DFT results

We ran HSE06 on Ag3AsO4 (space group P-43n) (at 8 GPa) (remark: doubtful) and found that its calculated band-gap energy is 1.11 eV. In experiments on Ag3AsO4 (P-43n) at ambient pressure, the band gap is 1.55 eV (powder, diffuse reflectance).

When Co3Si2 (space group R-3m) is calculated with MACE-MPA-0 (machine-learned potential), the ΔHf is -0.37 eV per atom.

When MnCoAl2 (space group P4/mmm) is calculated with PBEsol, the volume is 11.8 Å3/atom.

When Sr₂GeO₄ (space group No. 40) is calculated with PBEsol, the direction-averaged hole mass mh (harmonic mean) is 0.999 m_0.

We ran PBEsol on SrCaAl2O5 (space group Cm) and found that its calculated lowest direct bandgap is 3.244 eV.

When MgLa₂C₂ (space group No. 139) is calculated with OFR2, the calculated band-gap energy is 0.00 eV.

When LiHg2TlS4 (space group I-42m) is calculated with PBEsol+D3(BJ), the θD from the mean sound velocity is 152.5 K.

We ran HSEsol on InGa₅Te₃Se₃ (space group No. 8) (at 1.5 GPa) and found that its calculated lowest direct bandgap is 1.446 eV.